The (010) surface plane of Cl4 Cu2 K1 Tl1 [I222, #23] (11.0-Å-thick slab) was studied in PBEsol, where its theoretical E$_{g}$ (direct) equals 2.679 eV. Within PBEsol, the (001) surface plane of Ag1 Rb1 S3 [C2/c, #15] (7.0-Å-thick slab) is found to have a theoretical E$_{g}$ (direct) of 1.450 eV. Within HSE06, the (001) surface of BaScCuTe3 [P21/m] (9.2 Å film) is found to have a theoretical E$_{g}$ (direct) of 1.589 eV. lithium tungstate(IV) was studied in r2SCAN, where its theoretical E$_{g}$ (direct) equals 4.264 eV. The (010) surface plane of ordered In$_{0.5}$Al$_{0.5}$S [Ima2, #46] (4.5-Å-thick slab) was studied in PBEsol, where its theoretical E$_{g}$ (direct) equals 1.833 eV. The (100) surface plane of K1 Na2 P1 [Pmmn, #59] (4.9-Å-thick slab) was studied in evGW0@r2SCAN, where its theoretical E$_{g}$ (direct) equals 1.786 eV. The (11$\bar{2}$0) surface plane of Au1 Ba2 N1 [R$\bar{3}$m, #166] (14.0-Å-thick slab) was studied in WC, where its theoretical E$_{g}$ (direct) equals 0.469 eV. Within HISS, the (100) surface plane of F4 Nb1 O1 Tl1 [C2, #5] (9.3-Å-thick slab) is found to have a theoretical E$_{g}$ (direct) of 6.192 eV. Within HSE06, the (010) surface plane of scandium(III) selenide (Sc$_{2}$Se$_{3}$) [Fddd, #70] (5.4-Å-thick slab) is found to have a theoretical E$_{g}$ (direct) of 2.309 eV. In experiments on bulk Sc2Se3 (Fddd), the band gap is 2.13 eV. The (110) surface of V2AuS4 [Imm2] (12.3 Å film) was studied in rMS-RPBEl (remark: doubtful: the gap is so narrow that the bands may be crossed or inverted), where its theoretical E$_{g}$ (direct) equals 0.269 eV. An atomically thin sheet of Se4 Sn1 Zr1 [Imm2, #44] (2 layers thick) was studied in r2SCAN, where its theoretical E$_{g}$ (direct) equals 0.565 eV. The (001) surface of BiF3 [Cmcm] (10.9 Å film) was studied in r2SCAN+D4+SOC, where its theoretical E$_{g}$ (direct) equals 4.642 eV. An atomically thin sheet of 14H-lead iodide (2 layers thick) was studied in HISS, where its theoretical E$_{g}$ (direct) equals 3.426 eV. Experimentally, PbI2 (R-3m) has a band gap of 2.98 eV (film, 1 layer, scanning tunnelling spectroscopy). The (010) surface plane of Al2 As4 Ba2 Mg1 [C2/m, #12] (8.1-Å-thick slab) was studied in HSE06, where its theoretical E$_{g}$ (direct) equals 0.704 eV. Within r2SCAN, the (010) surface plane of As1 Ga2 In1 Sb2 [Cm, #8] (4.3-Å-thick slab) is found to have a theoretical E$_{g}$ (direct) of 1.588 eV. The (010) surface plane of Bi1 Lu1 O4 [C2/c, #15] (10.9-Å-thick slab) was studied in HSE06, where its theoretical E$_{g}$ (direct) equals 2.561 eV. The (100) surface plane of Hf1 Mg2 O4 [C2/m, #12] (5.3-Å-thick slab) was studied in HISS+SOC, where its theoretical E$_{g}$ (direct) equals 6.580 eV. Within HSE06, the (001) surface plane of cotunnite lead chloride [Pnma, #62] (14.9-Å-thick slab) is found to have a theoretical E$_{g}$ (direct) of 3.866 eV. Experiment gives PbCl2 (Pnma) a band gap of 4.86 eV (probably a direct gap, at an unstated temperature, from optical spectra, on microcrystals embedded in NaCl). The (001) surface plane of orthorhombic calcium titanate (10.7-Å-thick slab) was studied in LDA, where its theoretical E$_{g}$ (direct) equals 2.583 eV. In experiments on bulk CaTiO3 (orthorhombic perovskite, Pnma), the smallest direct gap is 3.5 eV (Gamma-Gamma, approximate). The (100) surface plane of Ca1 N2 Ti1 [Pmmn, #59] (5.4-Å-thick slab) was studied in LDA, where its theoretical E$_{g}$ (direct) equals 1.647 eV. Within HSE06, Cr1 Cu2 Se4 [P$\bar{4}$2m, #111] is found to have a theoretical E$_{g}$ (direct) of 0.943 eV. Within HSE12, SnTaO3 [C2] is found to have a theoretical E$_{g}$ (direct) of 0.333 eV. The (11$\bar{2}$0) surface plane of ordered Cd$_{0.5}$Hg$_{0.5}$S [R3m, #160] (6.2-Å-thick slab) was studied in r2SCAN, where its theoretical E$_{g}$ (direct) equals 1.615 eV. Within PBEsol+D3(BJ), the (001) surface plane of Cl4 K1 Tl1 [I4$_{1}$/a, #88] (7.5-Å-thick slab) is found to have a theoretical E$_{g}$ (direct) of 2.700 eV.